With PBE, we obtain for a (11-20)-oriented Cd2 I1 P1 surface [R3m] (8.7-Å-thick slab) a valence band maximum below the vacuum level of 5.3 eV.
With HSE06@PBE, we obtain for a (010)-oriented Ge1 Si5 surface [Imm2] (11.6 Å thick hydrogen-passivated film) a calculated direct band gap of 1.554 eV.
Calculations on a (100)-oriented titanium monosilicide surface [Cmmm] (7.2-Å-thick slab) with PBEsol yield a work function of 4.0 eV.
Calculations on the (001) surface of MoPt2-type VPt2 [Immm] (8.4 Å film) with PBE yield a density of electronic states g(E) within roughly 0.2 eV on either side of the Fermi level of 1.299 states/eV per atom.
Calculations on SnPbSi3Ge5 [Cm] with r2SCAN yield an avg. distance from Sn to its 4 NNs of 2.623 Å and an avg. distance from Pb to its 4 NNs of 2.682 Å.
When Cu1 Zr2 (I4/mmm) is measured, the formation enthalpy is -0.114 eV per atom (by calorimetry). Calculations on Cu1 Zr2 [I4/mmm] with LDA (remark: doubtful: it includes the strain energy of another functional's geometry) yield a formation enthalpy of -0.1 eV per atom.
With PBEsol, we obtain for a (11-20)-oriented Al1 Cu1 Ni1 surface [P3m1] (4.0-Å-thick slab) a density of electronic states g(E) within roughly 0.2 eV on either side of the Fermi level of 0.983 states/eV per atom.
Calculations on a (110)-oriented silicon surface (7.7 Å thick hydrogen-passivated film) with LDA yield a conduction band minimum below the vacuum level of 3.8 eV.